Calculated properties

When HfZrN2O in Cm is calculated with DFT-PBEsol, the hole mass (harmonic mean over directions) is 0.834 m_e.

When Ni3Fe (Pm-3m) is measured, the volume is 11.14 Å³/atom (diffraction). We ran DFT-PBE on Ni3Fe in Pmmn and found that its volume is 11 Å³/atom.

In the lab, RbI (Fm-3m) at ambient pressure shows a volume of 49.21 Å³/atom (diffraction). When RbI in P63/mmc (at 1 GPa, started as P63/mmc) is calculated with DFT-PBE, the volume is 48 Å³/atom.

As measured, MnSiN2 (Pna21) has a = 5.271, b = 6.521, c = 5.071 Å (diffraction, on the paper's own axes). As measured, unstrained MnSiN2 (β-NaFeO2 type, Pna21) has a density of 4.22 g/cm³ (directly measured, not X-ray). We ran DFT-PBEsol on MnSiN2 (manganese silicon nitride) in Pna2_1 (+2.4% (001) biaxial strain) and found that its lattice constant a is 5.285 Å, its lattice constant b is 6.485 Å, its lattice constant c is 4.986 Å, its density is 4.316 g/cm³, its mean distance to the nearest neighbour is 1.833 Å and its shortest distance from Mn to its first shell of neighbours is 2.069 Å.

Measurements on unstrained SiC (P3m1) find a volume of 10.34 Å³/atom (diffraction). When 21R-silicon carbide (-1% (0001) biaxial strain) is calculated with EDIP (force field), the volume is 10 Å³/atom.

We ran DFT (r2SCAN) on SnSeS in P-3m1 and found that its calculated smallest direct gap is 1.256 eV.

When InAlAsSb in R3m (cell parameters taken from GaAlAsSb) is calculated with DFT-PBEsol, the mean distance to the nearest neighbour is 2.518 Å and the mean distance from the In site to its 4 nearest neighbours is 2.635 Å.

We ran DFT (r2SCAN) on Ge4SnS3Te2 in I4mm and found that its density is 4.949 g/cm³, its mean distance to the nearest neighbour is 2.622 Å, its lattice constant a is 3.915 Å, its lattice constant c is 33.30 Å and its mean distance from the Ge site to its 6 nearest neighbours is 2.823 Å.